First-principles data

BiNiNO in P4/nmm, at 12 GPa | PET-OMat-S (machine-learned potential) | cell volume per atom: 12.4 A^3/atom
SnMnF6 in P-1 | HSE06 | cell volume per atom: 16.2 A^3/atom [lab value: SnMnF6 (R-3): volume 14.93 Å³/atom (diffraction)]
CuCoPtSc in Pmmm | PET-OMat-S (machine-learned potential) | cell volume per atom: 14.2 A^3/atom
AlFeSc2C in P4/mmm, at 9 GPa | MACE-MPA-0 (machine-learned potential) | cell volume per atom: 14.0 A^3/atom
Ag3AuY2 in P4mm | SevenNet-0 (machine-learned potential) | cell volume per atom: 21.7 A^3/atom
Ti3C in Pnma | r2SCAN+rVV10 | cell volume per atom: 13.3 A^3/atom
WSSe in Pm | rev-vdW-DF2 | cell volume per atom: 19.3 A^3/atom
CoHgC4N4Se4 in I-4, +0.8% isotropic strain within the (001) plane | r²SCAN (remark: doubtful: it relaxed to a cell whose proportions differ from the given one's by over 8%) | cell volume per atom: 22.1 A^3/atom [lab value: unstrained CoHgC4N4Se4 (I-4): volume 21.00 Å³/atom (213 K, diffraction)]
Pt2CaGeSi in P4/nmm | r²SCAN | cell volume per atom: 18.1 A^3/atom
Na3Sr3Sb2Bi in P-62m | GGA-PBEsol | cell volume per atom: 31.6 A^3/atom
IrCo3Ge4 in C2/m | GGA-PBEsol | cell volume per atom: 13.6 A^3/atom
ReKBr6 in R-3 | GGA-PBEsol | cell volume per atom: 31.9 A^3/atom
InMnNb2 in P4/mmm | MACE-MPA-0 (machine-learned potential) | cell volume per atom: 17.5 A^3/atom
B-Ta2O5 in C2/c, -1.5% uniaxial strain along [100] | r²SCAN | cell volume per atom: 11.9 A^3/atom [lab value: unstrained Ta2O5 (Pmmm): volume 12.73 Å³/atom (diffraction)]
Pt3La in Pm-3m | OFR2 | cell volume per atom: 18.3 A^3/atom [lab value: volume 16.91 Å³/atom (diffraction)]
In3Zn2Y3 in P-62m | SevenNet-l3i5 (machine-learned potential) | cell volume per atom: 24.3 A^3/atom
Ni2Cu2TeO6 in C2/m | PET-OMat-S (machine-learned potential) | cell volume per atom: 11.5 A^3/atom
CrTi2ScO6 in R3 | r²SCAN (remark: doubtful) | cell volume per atom: 10.6 A^3/atom
Dy3Ag3Si2Ge in P-62m | MACE-MPA-0 (machine-learned potential) | cell volume per atom: 20.4 A^3/atom
D1a Ni4Mo, -2% isotropic strain within the (110) plane | GGA-PBEsol | cell volume per atom: 11.0 A^3/atom [lab value: unstrained Ni4Mo (I4/m): volume 11.66 Å³/atom (diffraction)]
AlGaPAs in Pmm2 | SevenNet-0 (machine-learned potential) | cell volume per atom: 22.1 A^3/atom
NaSbF6 in Fm-3m | WC | cell volume per atom: 18.9 A^3/atom [lab value: volume 17.13 Å³/atom (diffraction)]
In4N3P in Cm | MS0 | cell volume per atom: 18.0 A^3/atom
TiNbPd8 in P4/m, at 4 GPa | HSE06 | cell volume per atom: 14.7 A^3/atom